{"compound": "V2MoO6", "space_group": "P42/mnm", "method": "r2SCAN+U", "average volume per atom [Å3/atom]": 10.4}
{"compound": "BeLiN", "space_group": "P2₁/c", "method": "DFT (r2SCAN)", "energy above the convex hull [meV per atom]": 0.0, "E_coh per atom [eV atom⁻¹]": 4.39, "theoretical density [g/cm3]": 1.97}
{"compound": "MgCaSrAsP", "space_group": "Cmc2₁", "method": "r2SCAN with spin–orbit coupling", "Seebeck coefficient α at 900 K without doping [uV/K]": -350}
{"compound": "In7RhGeO8", "space_group": "F-43m", "method": "DFT (r2SCAN)", "remark": "signs depend on the cell's orientation", "r41 Pockels coefficient [pm/V]": -5.15}
{"compound": "trigonal Te", "space_group": "P3121", "experimental value": "C11 = 32.6 GPa (at room temperature, on a single crystal), C12 = 8 GPa, C13 = 25.7 GPa (trigonal, single crystal, 298 K), C33 = 71.7 GPa (single crystal), C44 = 30.9 GPa (at room temperature, on a single crystal)", "method": "r2SCAN+rVV10 and r2SCAN", "stiffness matrix element C11 [GPa]": 33.0, "stiffness matrix element C12 [GPa]": 8.0, "stiffness matrix element C13 [GPa]": 23.1, "stiffness matrix element C33 [GPa]": 71.8, "stiffness matrix element C44 [GPa]": 32.6, "stiffness matrix element C14 [GPa]": 12.5}
{"compound": "Bi₂SrSe₄", "space_group": "R3̄m", "system": "for T = 300 K", "method": "r2SCAN+rVV10", "frequency below which phonons contribute 50% of κ_L in 100 nm grains [1/cm]": 44, "frequency below which phonons contribute 90% of κ_L in 100 nm grains [1/cm]": 122}
{"compound": "Na4Ga3Si3O12Br", "space_group": "P-43n", "system": "at 300 K", "method": "DFT (r2SCAN)", "size of cubic forces relative to harmonic forces in per cent for classical thermal motion": 15, "four-phonon scattering as a percentage of all scattering of heat-carrying phonons": 18, "tunnelling contribution as a percentage of thermal conductivity": 15}
{"compound": "half-Heusler HfRhSb", "space_group": "F-43m", "system": "holes", "method": "r2SCAN with spin–orbit coupling", "remark": "The undoped crystal's own electrons and holes change the coefficient by 10 μV/K or more up to 10¹⁸ per cm³ at 900 K, and the second set's often at heavier doping and lower temperature too. Those values hang on the gap, and on giving electrons and holes the same relaxation time. HSE06 gives these bands a gap of 1.44 eV", "thermopower S with 1e+18 carriers/cm³ at 600 K [uV/K]": 642, "thermopower S with 1e+19 carriers/cm³ at 600 K [uV/K]": 444, "thermopower S with 1e+20 carriers/cm³ at 600 K [uV/K]": 252, "thermopower S with 1e+21 carriers/cm³ at 600 K [uV/K]": 92}
{"compound": "PtSrGeO₅", "space_group": "C2/c", "method": "r2SCAN with spin–orbit coupling", "remark": "The undoped crystal's own electrons and holes change the coefficient by 10 μV/K or more up to 10¹⁹ per cm³ at 600 K and up to 10²⁰ at 900 K, and the second set's often at heavier doping and lower temperature too. Those values, of which some even have their sign reversed, hang on the gap, and on giving electrons and holes the same relaxation time. r2SCAN usually makes a gap too narrow. HSE06 gives these bands a gap of 1.90 eV", "ratio of electrical conductivity to relaxation time at 600 K without doping [×10¹⁸ per Ω m s]": 0.034, "ratio of electrical conductivity to relaxation time at 900 K without doping [×10¹⁸ per Ω m s]": 0.38}
{"compound": "AlGaCu₂Te₄", "space_group": "I4̄", "method": "r2SCAN+rVV10", "one-dimensional r.m.s. amplitude of vibration of copper atoms at 298 K [Å]": 0.125, "one-dimensional r.m.s. amplitude of vibration of gallium atoms at 298 K [Å]": 0.107, "one-dimensional r.m.s. amplitude of vibration of aluminum atoms at 298 K [Å]": 0.106, "one-dimensional r.m.s. amplitude of vibration of tellurium atoms at 298 K [Å]": 0.100}
{"compound": "YP5", "space_group": "P21/m", "system": "electrons", "method": "r2SCAN with spin–orbit coupling", "remark": "The undoped crystal's own electrons and holes change the coefficient by 10 μV/K or more up to 10¹⁹ per cm³ at 600 K and up to 10¹⁹ at 900 K, and the second set's often at heavier doping and lower temperature too. Those values hang on the gap, and on giving electrons and holes the same relaxation time. r2SCAN usually makes a gap too narrow. HSE06 gives these bands a gap of 0.70 eV", "thermopower S with 1e+18 carriers/cm³ at 900 K [uV/K]": -132, "thermopower S with 1e+19 carriers/cm³ at 900 K [uV/K]": -206, "thermopower S with 1e+20 carriers/cm³ at 900 K [uV/K]": -181, "thermopower S with 1e+21 carriers/cm³ at 900 K [uV/K]": -63}
{"compound": "Mg2VF6", "space_group": "P42/mnm", "system": "at 600 K", "method": "r2SCAN+U", "median mean free path of heat carriers [nm]": 10, "median phonon group velocity (heat-carrying modes) [km/s]": 3.4, "κ-weighted median phonon relaxation time [ps]": 2.6}
{"compound": "Sr3Y2O6", "space_group": "I4/mmm", "system": "electrons", "method": "r2SCAN with spin–orbit coupling", "thermopower S with 1e+18 carriers/cm³ at 300 K [uV/K]": -380, "thermopower S with 1e+19 carriers/cm³ at 300 K [uV/K]": -192, "thermopower S with 1e+20 carriers/cm³ at 300 K [uV/K]": -58}
{"compound": "Mg2PdO4", "space_group": "Imma", "method": "DFT (r2SCAN)", "Fröhlich α (electrons)": 1.31, "electron-polaron binding energy E_b [meV]": 95, "m*_pol (electron) [mₑ]": 1.2, "Fröhlich electron-phonon coupling parameter for holes": 1.83, "E_bind of the hole polaron [meV]": 136, "hole polaron effective mass [mₑ]": 2.9}
{"compound": "Na₂PtO₆H₆", "space_group": "P3̄", "method": "r2SCAN+rVV10 and r2SCAN", "strongest infrared line wavenumber [1/cm]": 3538, "intensity of the strongest IR band [km/mol]": 4455, "total IR intensity [km/mol]": 8834, "highest polar longitudinal optical phonon frequency [1/cm]": 3611}
{"compound": "Sn₂Zn₂Sb₃P", "space_group": "C2", "method": "r2SCAN+rVV10 and r2SCAN", "maximum e_33 over all directions [C/m2]": 0.16, "piezoelectric coefficient d_33 maximized over crystal orientation [pC/N]": 1.8, "max. shear d coefficient [pC/N]": 2.8, "hydrostatic piezoelectric strain coefficient (magnitude) [pC/N]": 1.2, "largest longitudinal piezoelectric voltage constant [mV m/N]": 10.9, "maximum thickness-mode electromechanical coupling coefficient k_t² [%]": 0.2}